Calculated properties

DFT-LDA run on Zn₃GeO₄ (space group #160) finished: calculated smallest valence-to-conduction band gap at the same k-point = 0.719 eV
DFT (PBEsol) run on Sc2GaAlS5O (space group Cm) (remark: without LO-TO splitting) finished: ω_max(Γ) = 571 cm⁻¹
r2SCAN meta-GGA run on Cd4ZnHgTe6 (space group Pm), +0.75% uniaxial strain along [010] finished: directional harmonic mean hole mass ⟨1/mh*⟩⁻¹ = 0.186 m₀, E_strain = 0.218 meV per atom, axial stress under uniaxial loading (tensile positive) = 0.322 GPa
mBJ run on ZrGeSiO6 (space group P2) (remark: doubtful) finished: directional harmonic mean hole mass ⟨1/mh*⟩⁻¹ = 3.972 m₀
DFT (PBEsol) run on cubic ReO₃ (space group #221), started as Im-3 finished: cell volume per atom = 13.1 Å³/atom; vs experiment: volume 13.02 Å³/atom (diffraction)
DFT-LDA run on Li8IrO6 (space group R-3), at 2.5 GPa finished: density of states within about 0.4 eV of the Fermi energy = 0.355 states/eV per atom, spin polarisation near the Fermi level = -32.45 %, largest local magnetic moment (spin contribution) = 0.563 Bohr magnetons
PBE+D3(BJ) run on BiSe₂ (space group #12) finished: cell volume per atom = 26.7 Å³/atom
DFT (PBEsol) run on Mo2S3Se, sheet, +1% biaxial strain in its plane (remark: doubtful) finished: directional harmonic mean hole mass ⟨1/mh*⟩⁻¹ = 3.334 m₀
DFT (PBEsol) run on CaCdZn₂O₄ (space group #38), +3% biaxial strain in the (010) plane finished: average electron effective mass = 0.19 m₀
PBE+D3 run on MgZn₂O₃ (space group #186), +1% biaxial strain in the (10-10) plane finished: calculated band gap = 1.41 eV; vs experiment: MgZn2O3 (alloy, P63mc): band gap 3.99 eV (film, optical transmission)
HSE06 hybrid DFT run on SnF₂ (space group #92), +0.8% uniaxial strain along [100] finished: calculated band gap = 4.28 eV
DFT-LDA run on ZnB₄Ge (space group #47) finished: density of states within about 0.2 eV of the Fermi energy = 0.215 states/eV per atom